First-principles data

In experiments on AgAlO2 (Pna21), the band gap is 2.83 eV. We ran v2-sregTM on orthorhombic silver aluminate and found that its calculated energy band gap is 0.9 eV.

We ran OFR2 on intermetallic MgMnRu$_{4}$Ga$_{2}$ in #123 (P4/mmm-type order, 67% pairs of dissimilar atoms) and found that its calculated energy band gap is 0.0 eV.

When Al$_{6}$N$_{3}$As$_{2}$Bi in #8 is calculated with PBEsol, the calculated energy band gap is 0.0 eV.

Measurements on unstrained AgGaS2 (I-42d) find a band gap of 2.7 eV (300 K, thermal gap). When chalcopyrite silver gallium sulfide in #122 (biaxial ε$_{∥}$ = -0.8%, (100) plane) is calculated with GW (G₀W₀@HSE06), the calculated energy band gap is 2.6 eV.

When intermetallic TlInZn$_{2}$Bi$_{2}$ in #8 is calculated with HSE06, the calculated energy band gap is 0.0 eV.

We ran HSE06+D3(BJ) on VSeS in #6 and found that its calculated energy band gap is 0.0 eV.

Measurements on Co2O3 (phase not stated) find a band gap of 1.8 eV (approximate value). When cobalt(III) oxide in #206 is calculated with PBEsol+SOC, the calculated energy band gap is 0.2 eV.

When intermetallic Ca$_{2}$MgRh$_{2}$ in #71 is calculated with r2SCAN+SOC, the calculated energy band gap is 0.0 eV.

We ran DD-RSH-CAM on SnS2O8 in C2/m (at 2 GPa) and found that its calculated energy band gap is 7.3 eV.

When intermetallic HfFeAl$_{5}$ in #123 is calculated with HSE06, the calculated energy band gap is 0.0 eV.

When BaSr2Ag3O6 in C2/m is calculated with PBEsol, the calculated energy band gap is 0.0 eV.

When Mg2GdAu in I4/mmm is calculated with WC, the calculated energy band gap is 0.0 eV.